{"formula": "Bi12GeO20", "sg": "I23", "xc": "RPBE", "formation energy [eV/atom]": -1.12}
{"formula": "L21 GaVNi2", "xc": "vdW-DF-cx", "lattice constant a [Å]": 5.737, "lab value": "a = 5.806 Å (diffraction)"}
{"formula": "alpha-Al2O3", "sg": "R-3c", "xc": "r²SCAN+D3", "volume [Å³/atom]": 8.4, "lab value": "volume = 8.50 Å³/atom (diffraction)"}
{"formula": "trigonal Se", "xc": "B3LYP", "remark": "it relaxed far from the starting structure", "calculated least direct gap [eV]": 3.12, "lab value": "smallest direct gap = 1.95 eV (at an unstated temperature)"}
{"formula": "Cr2S3O12", "sg": "R-3", "xc": "HSEsol", "formation energy [eV/atom]": -1.79, "lab value": "formation enthalpy = -2931 kJ/mol (298 K)"}
{"formula": "V2CAs", "sg": "P6_3/mmc", "xc": "revTPSS", "formation energy [eV/atom]": -0.64}
{"formula": "L12 Ni3Si", "xc": "optB88-vdW", "lattice constant a [Å]": 3.509, "lab value": "a = 3.507 Å (Cu3Au type)"}
{"formula": "Sc2CdS4 thiospinel", "xc": "revPBE+D3", "formation energy [eV/atom]": -1.65}
{"formula": "MgCu2-type Fe2Y", "xc": "MS2", "lattice constant a [Å]": 7.237, "lab value": "a = 7.355 Å (MgCu2 type)"}
{"formula": "RbH3Se2O6", "sg": "P2_12_12_1", "xc": "r²SCAN+rVV10", "cohesive energy [eV per atom]": 3.66}
{"formula": "VCl3", "sg": "R-3", "xc": "PBE", "formation energy [eV/atom]": -1.29, "lab value": "formation enthalpy = -580.7 kJ/mol, or -1.505 eV/atom (298 K)"}
{"formula": "tetragonal U3Si", "xc": "RPBE", "formation energy [eV/atom]": -0.26, "lab value": "formation enthalpy = -22 kcal/mol, or -0.239 eV/atom (298 K)"}
{"formula": "V2GeC", "sg": "P6_3/mmc", "xc": "MS2", "remark": "without LO-TO splitting", "highest zone-center phonon frequency [cm-1]": 679}
{"formula": "CeB6", "sg": "Pm-3m", "xc": "PBEsol", "volume [Å³/atom]": 9.8, "lab value": "volume = 10.12 Å³/atom (165 K, diffraction)"}
{"formula": "goslarite (ZnSO4·7H2O)", "xc": "r2SCAN", "lattice constant a [Å]": 6.712, "lattice constant b [Å]": 11.812, "lattice constant c [Å]": 11.985}
{"formula": "GdB6", "sg": "Pm-3m", "xc": "optB88-vdW", "remark": "in its own antiferromagnetic order", "net magnetic moment [μB/atom]": 0.00}